monoclinic HfK2F6 (C2/c, no. 15), +2% (001) biaxial strain; DFT (LDA) (remark: doubtful); directionally averaged hole effective mass (harmonic mean): 7.180 m₀
orthorhombic VHf3O8 (Amm2, no. 38); DFT (LDA); ρ_calc: 9.769 g/cm^3; mean NN distance: 1.991 Å; lattice parameter along the a axis: 3.460 Å; cell parameter along the b axis: 6.971 Å; lattice parameter c: 10.07 Å; ⟨dNN⟩ (V site, 4-fold coordination): 1.938 Å
cubic ordered Zn0.25Cd0.75Te (P-43m, no. 215); PBE+D3; CBM effective mass: 0.06 m₀
cubic perovskite CdCsF3 (Pm-3m, no. 221); DFT (PBE); lattice parameter along the a axis: 4.559 Å; ρ_calc: 5.299 g/cm^3; mean NN distance: 2.468 Å; min. Cd–1NN distance: 2.279 Å; first-shell Cd bond distance (max.): 2.279 Å; vs lab value: a = 4.47 Å, density = 5.639 g/cm³ (perovskite (cubic), 298 K, X-ray)
rutile TaO2; DFT (r2SCAN); density of states within about 0.2 eV of the Fermi energy: 0.378 states/eV per atom
ScPb2BiO6 (Fm-3m); HSEsol; calculated direct band gap: 3.260 eV
zinc-blende AlN, -1% (111) biaxial strain; PW91; directionally averaged hole effective mass (harmonic mean): 0.672 m₀; strain energy: 3.386 meV atom⁻¹; direction-averaged in-plane stress σip (positive for tension): -5.042 GPa
tetragonal Mo2Ta (I4/mmm, no. 139); DFT (PBEsol); density of states within about 0.2 eV of the Fermi energy: 0.427 states/eV per atom; average vF: 7.919 10⁵ m/s
ScGeBiS4, sheet; DFT (PBEsol); CBM effective mass: 0.35 m₀
tetragonal ordered Mg0.5Cd0.5Se (I-42d, no. 122); DFT (PBEsol); G_Hill: 14.87 GPa; E_VRH: 40.55 GPa; elastic constant C11: 60.04 GPa; elastic constant C12: 43.73 GPa; elastic constant C13: 43.93 GPa
cubic SnTiSr2O6 (Fm-3m, no. 225), at 1.5 gigapascals; DFT (PBE); lattice parameter along the a axis: 8.029 Å; ρ_calc: 5.619 g/cm^3; mean NN distance: 2.144 Å; min. O–1NN distance: 1.959 Å; first-shell O bond distance (max.): 2.056 Å; ΔV/V0: -0.941 %
trigonal Al4Ti8CN3 (P-3m1, no. 164); DFT (r2SCAN); density of states within about 0.4 eV of the Fermi energy: 0.422 states/eV per atom
rhombohedral ordered PbHf0.5Zr0.5O3 (R3m, no. 160), -1.2% (11-20) biaxial strain; DFT (PBE) (remark: doubtful); directionally averaged hole effective mass (harmonic mean): 0.833 m₀
rhombohedral KSbO2 (R-3m, no. 166); RPBE; lowest optical-branch frequency at the BZ center (negative for an imaginary mode): -119.4 cm^-1
4H-Si; rSCAN; volume per atom: 20 Å3/atom; vs lab value: Si (Fd-3m): volume = 20.02 Å³/atom (diffraction)
Ti2MoCN2 (Imm2); DFT (r2SCAN) (remark: doubtful: it includes the strain energy of another functional's geometry); heat of formation: -1.2 eV atom⁻¹